Simulation summary

compound  symmetry  case  method  remark  result  experiment
monoclinic Y₄AsP₂Se  P2/m  (001) plane strained biaxially by -0.75%  r2SCAN  -  longest distance from Se to its first shell of neighbours 2.928 Å; strain normal to the (001) plane 0.547 %  -
rhombohedral CrB₃  R3̄m  -  LDA  -  density of states within about 0.2 eV of the Fermi level 0.188 states/eV per atom  -
tetragonal Ni₂AgSi  I4/mcm  -  r²SCAN-L  -  density of states within about 0.4 eV of the Fermi level 0.487 states/eV per atom  -
AlSbO4  Cmmm  -  PBEsol  without LO-TO splitting  top optical phonon 791 cm⁻¹  -
monoclinic SnCdK₂S₃Se  Cm  -  HSE06  -  theoretical band gap 2.3 eV  -
monoclinic ordered In₀.₅Ga₀.₅S₀.₂₅Se₀.₇₅  Pm  (001) plane strained biaxially by -3%  r²SCAN+D3(BJ)  -  longest distance from S to its first shell of neighbours 2.538 Å; strain normal to the (001) plane 1.825 %  -
trigonal AlIn₂NAs₂  P3m1  -  HSE06  -  elastic constant C33 160.9 GPa; elastic constant C44 31.93 GPa; Poisson's ratio (Hill average) 0.309; Vickers hardness (empirical estimate) 5.173 GPa; longitudinal speed of sound in a polycrystal 4.838 km/s; transverse speed of sound in a polycrystal 2.542 km/s  -
ZrTiVSi6  Cm  -  PBEsol  -  density of states within about 0.2 eV of the Fermi level 0.537 states/eV per atom; shear modulus (Hill average) 97.59 GPa; Young's modulus (Hill average) 240.5 GPa; Poisson's ratio (Hill average) 0.232; longitudinal speed of sound in a polycrystal 7.757 km/s; transverse speed of sound in a polycrystal 4.580 km/s  -
monoclinic TiLa₂BaO₆  C2/m  -  WC  doubtful: it includes the strain energy of another functional's geometry  energy of formation -3.2 eV per atom  -
cubic ordered Mg₀.₂₅Cd₀.₇₅O  P4̄3m  -  LDA  -  theoretical band gap 0.4 eV  -
orthorhombic Ag₂GeTe₃  Imm2  at the lattice parameters of Ag₂SiTe₃  HSE06  -  theoretical band gap 0.0 eV  unstrained Ag2GeTe3 (phase not stated): band gap 0.25 eV (thermal gap, transport)
orthorhombic AlWNb  Imma  -  PBEsol  -  energy of formation -0.1 eV per atom  -
rhombohedral LiK₂As  R3m  -  HSE06  -  volume 31 Å³ per atom  -
monoclinic ordered Al₀.₆Ga₀.₄Sb₀.₄As₀.₆  Cm  (001) plane strained biaxially by +1%  PET-OMAD-S (machine-learned potential)  -  energy relative to the unstrained cell 1.653 meV/atom; mean in-plane stress, positive in tension 1.029 GPa  -
rhombohedral RhNaO₂  R3m  -  mBEEF  -  volume 11 Å³ per atom  RhNaO2 (R-3m): volume 10.75 Å³/atom (diffraction)
wurtzite InP  -  -  PBEsol on HSE06 bands+SOC  -  hole mobility at 300 K (in the basal plane) 152.6 cm²/(V s); hole mobility at 300 K (along c) 100.8 cm²/(V s); hole mobility at 300 K (in the strained plane, on average) 126.7 cm²/(V s); hole mobility at 300 K (normal to the strained plane) 152.6 cm²/(V s)  InP (phase not stated): hole mobility 150 cm²/(V s) (300 K, pure material), hole mobility 150 cm²/(V s) (high-purity, undoped); InP (zincblende, F-43m): hole mobility 0.015 m²/(V s) (298 K)